{"formula": "Ba2CaO6W", "sg": "I4/m, tetragonal", "case": "biaxial ε_∥ = -1.2%, (110) plane", "xc": "DFT (PBEsol)", "static dielectric constant": 26}
{"formula": "InGaN2", "sg": "R3m", "measured": "In0.5Ga0.5N (alloy, wurtzite, P63mc): band gap 1.75 eV (film, 295 K, optical absorption)", "xc": "HSE06 hybrid DFT", "calculated band gap E_g [eV]": 1.1}
{"formula": "ordered Hf0.125Ti0.875N", "sg": "P2/m, monoclinic", "case": "biaxial ε_∥ = -0.5%, (100) plane", "xc": "DFT (PBEsol)", "density of electronic states g(E) within roughly 0.4 eV on either side of the Fermi level [states/eV per atom]": 0.392, "total energy per atom referenced to zero strain [meV atom⁻¹]": 1.025, "mean biaxial stress (tension positive) [GPa]": -3.181}
{"formula": "ordered CsTa0.5Nb0.5O3", "sg": "P4/mmm, tetragonal", "xc": "HSE06 hybrid DFT", "calculated band gap E_g [eV]": 2.5}
{"formula": "Al3CuLa", "sg": "I4mm, tetragonal", "xc": "rev-vdW-DF2", "average volume per atom [Å³/atom]": 20}
{"formula": "ordered LiTa0.5Nb0.5O3", "sg": "Pmm2, orthorhombic", "xc": "DFT (PBEsol)", "remark": "doubtful", "orientationally averaged effective hole mass (harmonic average) [m0]": 1.701}
{"formula": "F6Rb2Th", "sg": "P-62m, hexagonal", "xc": "DFT (PBEsol)", "C33 [GPa]": 122.0, "C44 [GPa]": 14.07, "ν_VRH": 0.314, "v_L (polycrystal) [km/s]": 3.561, "transverse acoustic velocity v_T in polycrystalline form [km/s]": 1.853, "θ_D^el [K]": 239.6}
{"formula": "IP2S4Sc", "sg": "P4/mmm, tetragonal", "case": "at a pressure of 3 GPa", "xc": "DFT (PBEsol)", "calculated band gap E_g [eV]": 0.0}
{"formula": "Sc3BN4", "sg": "P3m1", "xc": "DFT (PBEsol)", "average volume per atom [Å³/atom]": 12}
{"formula": "CdO6Zn5", "sg": "Cm, monoclinic", "case": "uniaxial [001] strain of +1.6%", "xc": "DFT (PBEsol)", "average volume per atom [Å³/atom]": 13}
{"formula": "NiSb9Zr5", "sg": "P4/n, tetragonal", "xc": "DFT (PBE)", "average volume per atom [Å³/atom]": 23}
{"formula": "AlGa2Sb3", "sg": "I-4m2, tetragonal", "xc": "PW91", "G_Hill [GPa]": 28.89, "Hill Young's modulus E_H [GPa]": 71.72, "C11 [GPa]": 89.10, "C12 [GPa]": 16.36, "C13 [GPa]": 32.84, "C33 [GPa]": 73.89}
{"formula": "Al8NP7", "sg": "R3m, rhombohedral", "xc": "DFT (PBE)", "orientationally averaged effective hole mass (harmonic average) [m0]": 0.437}
{"formula": "FeCoTe2", "case": "sheet, +2.25% biaxial strain in its plane", "xc": "r2SCAN meta-GGA", "remark": "doubtful", "density of electronic states g(E) within roughly 0.2 eV on either side of the Fermi level [states/eV per atom]": 0.465, "total energy per atom referenced to zero strain [meV atom⁻¹]": 5.995, "average in-plane stress σ_2D (+ tensile, − compressive) [N/m]": 1.461}
{"formula": "MoN2Ru", "sg": "P3m1, trigonal", "case": "at a pressure of 10 GPa", "xc": "r2SCAN meta-GGA", "average volume per atom [Å³/atom]": 10}
{"formula": "Al2Cu3Ni3", "sg": "R-3m, rhombohedral", "case": "at the lattice parameters of Ni3Cu3Sn2", "xc": "DFT (PBE)", "mean distance to the closest neighbouring atom [Å]": 2.527, "mean distance between the aluminum site and the 14 closest atoms [Å]": 2.797}
{"formula": "Sc3TiN4", "sg": "Pm-3m", "case": "on the lattice of YSc3N4", "xc": "DFT (PBE)", "net spin moment [μB/atom]": 0.0}
{"formula": "AgI2Rb", "sg": "P-3m1, trigonal", "xc": "PBE+D3(BJ)", "electron effective mass [m0]": 0.24}
{"formula": "rhombohedral Bi", "measured": "volume 35.38 Å³/atom (diffraction)", "xc": "MACE-MPA-0 (machine-learned potential)", "average volume per atom [Å³/atom]": 37}
{"formula": "BCoFe", "sg": "Pbcm, orthorhombic", "case": "uniaxial [001] strain of +1.5%", "xc": "LAK", "density of electronic states g(E) within roughly 0.4 eV on either side of the Fermi level [states/eV per atom]": 0.476, "degree of spin polarisation around E_F [%]": -48.77, "maximum local spin moment [μB]": 2.649}
{"formula": "Cs2SnBrClI4", "sg": "I4mm", "case": "+1.5% biaxial strain in the (001) plane", "xc": "r2SCAN meta-GGA", "total energy per atom referenced to zero strain [meV atom⁻¹]": 0.827, "mean biaxial stress (tension positive) [GPa]": 0.223}
{"formula": "GaP", "sg": "R-3m", "case": "+2.4% biaxial strain in the (0001) plane", "xc": "DFT (PBEsol)", "total energy per atom referenced to zero strain [meV atom⁻¹]": 12.55, "mean biaxial stress (tension positive) [GPa]": 4.071}
{"formula": "N6Nb4TiV", "sg": "Pmm2, orthorhombic", "case": "at a pressure of 12 GPa", "xc": "DFT (PBEsol)", "average volume per atom [Å³/atom]": 10}
{"formula": "S2Ta", "sg": "R-3m, rhombohedral", "measured": "S2Ta (Fmm2): volume 35.06 Å³/atom (diffraction)", "xc": "PBE+D3(BJ)", "average volume per atom [Å³/atom]": 19}